Computed values

Calculations on HgZnTe2 (P3m1) with DFT-LDA yield a formation energy of -0.26 eV per atom.
With DFT (PBEsol), we obtain for orthorhombic Nb₈C₃N₅ (Amm2) (+0.75% [010] uniaxial strain) a theoretical bandgap energy of 0.00 eV.
With DFT (PBE), we obtain for tetragonal SnZrSi₂O₈ (I4̄m2) a theoretical bandgap energy of 2.92 eV.
Calculations on hexagonal ScMn₆Sn₆ (P6/mmm) (spin-polarized, FM) with r2SCAN meta-GGA yield a net spin moment of 1.04 μ_B/atom.
Calculations on rhombohedral V₃MoO₆ (R3) (+0.8% biaxial strain parallel to (0001)) with r2SCAN meta-GGA (remark: doubtful) yield an out-of-plane strain ε_⊥ for the (0001) orientation of -0.834 %.
Calculations on hexagonal ordered Ta₀.₅Nb₀.₅C (P6̄m2) with PET-OMAD-S (machine-learned potential) yield a lowest zone-center optical phonon frequency (negative if imaginary) of 86.93 cm^-1.
With DFT (PBE), we obtain for rhombohedral PbAl₂HfO₆ (R32) a theoretical minimum direct band gap of 3.111 eV.
With GW (G₀W₀@LDA), we obtain for tetragonal ordered In₀.₅Al₀.₅Sb (P4̄m2) (pressure: 2 GPa) a theoretical bandgap energy of 1.20 eV.
Calculations on rhombohedral ordered Mg₀.₄Cd₀.₂Zn₀.₄O (R3m) with MACE-MPA-0 (machine-learned potential) yield a G_H of 36.88 GPa, a Hill-averaged Young's modulus of 99.36 GPa, an elastic stiffness coefficient c11 of 169.3 GPa, an elastic stiffness coefficient c12 of 77.62 GPa, an elastic stiffness coefficient c13 of 70.13 GPa and an elastic stiffness coefficient c33 of 201.2 GPa.
With DFT-LDA, we obtain for Zn2SSe (P3m1) (+2% biaxial strain in the (0001) plane, other dimensions held) a theoretical bandgap energy of 1.51 eV.
Calculations on MgCdSe2 (R3m) (-0.5% biaxial strain in the (10-10) plane) with PET-MAD-S 1.6 (machine-learned potential) yield a volume of 27.4 A^3/atom.
Calculations on GaAlAs2 (P3m1) with DFT (PBE) yield a mass density of 4.326 g/cc, a mean nearest-neighbour distance of 2.483 angstrom, a length of lattice vector a of 4.050 angstrom, a lattice parameter c of 6.662 angstrom and a mean distance between the arsenic site and the 4 closest atoms of 2.486 angstrom.
Calculations on monoclinic disilver carbonate (+4.5% equibiaxial strain in (100), other strain components zero) with PET-OMAD-S+D3(BJ) (machine-learned potential) yield a lowest zone-center optical phonon frequency (negative if imaginary) of 10.91 cm^-1.
With r²SCAN+rVV10, we obtain for trigonal TiSSe (P3̄m1) a density of states at the Fermi energy of 0.173 states/eV per atom.
Calculations on tetragonal Mn₃FeNi₄ (P4/mmm) (-2% biaxial strain parallel to (001)) with PET-OMat-S (machine-learned potential) yield a volume of 11.9 A^3/atom.
With DFT-LDA, we obtain for In2AlSbAs2 (I-4m2) a lowest zone-center optical phonon frequency (negative if imaginary) of 40.09 cm^-1.
With DFT (PBE), we obtain for orthorhombic ordered AlAs₀.₈₇₅P₀.₁₂₅ (Pmm2) a harmonic mean of the directional hole effective masses of 0.252 m_0.
Calculations on perovskite BaZrS3 (Pnma) with HSE06@PBE yield a theoretical minimum direct band gap of 2.115 eV. In the lab, it shows a band gap of 1.7 eV (distorted perovskite, powder, photoluminescence and diffuse reflectance).
With DFT (PBE), we obtain for tetragonal Cs₂PbSnBr₆ (P4/mmm) (+2.4% biaxial strain parallel to (110)) an energy relative to the unstrained structure of 4.309 meV atom⁻¹ and an average of the two in-plane principal stresses (tension taken as positive) of 0.658 GPa.
With DFT-LDA, we obtain for tetragonal Nb₂S₅ (I4/mmm) a formation energy of -0.56 eV per atom.
With r2SCAN meta-GGA, we obtain for stannite copper iron tin sulphide a net spin moment of 0.50 μ_B/atom.
Calculations on orthorhombic InBN₂ (Pmmn) with rev-vdW-DF2 yield a theoretical minimum direct band gap of 0.560 eV.
With DFT (PBEsol), we obtain for alpha-scandium (+2.25% equibiaxial strain in (101̄0), other strain components zero) a lowest zone-center optical phonon frequency (negative if imaginary) of 129.9 cm^-1.
Calculations on tetragonal Ca₂PbMnO₆ (I4/m) with DFT (PBEsol) yield a m_e* of 0.39 m_0.
Calculations on bcc elemental iron (Im3̄m) with DFT (PBE) yield a bulk elastic modulus of 195 GPa. When it is measured, the bulk modulus is 168.3 GPa (isothermal).
With DFT (PBE), we obtain for tetragonal Li₄NH (lithium nitride hydride) (I4₁/a) a formation energy of -0.41 eV per atom.
With MACE-MPA-0 (machine-learned potential), we obtain for Cd6As3P (R-3m) a lowest zone-center optical phonon frequency (negative if imaginary) of -51.84 cm^-1.
With DFT (PBE), we obtain for trigonal ordered Ta₀.₅Nb₀.₅N (P3m1) a density of electronic states g(E) within roughly 0.2 eV on either side of the Fermi level of 0.248 states/eV per atom and an average band velocity magnitude at E_F of 3.251 10⁵ m/s.
With DFT (PBEsol), we obtain for CsI (Fm-3m) a relative permittivity ε_r (electronic contribution, averaged over directions) of 2.875, a direction-averaged n(0) of 1.696 and a n_e − n_o of 0.000. Experiment gives CsI (CsCl type, Pm-3m) an electronic permittivity of 3.03. Experiment gives CsI (Pm-3m) a refractive index of 1.84 (298 K, Na-activated).
With DFT (PBEsol), we obtain for cubic Rb₂AgInBr₆ (Fm3̄m) (+2.4% biaxial strain parallel to (001)) a volume of 33.0 A^3/atom.
With PET-OMat-S (machine-learned potential), we obtain for orthorhombic Na₂MoO₄ (disodium molybdate) (Cmcm) (constrained to the Na₂CrO₄ lattice) a lowest zone-center optical phonon frequency (negative if imaginary) of 29.41 cm^-1.
Calculations on CdCu3SnSiO8 (R3m) with DFT (PBEsol) yield a net spin moment of 0.21 μ_B/atom.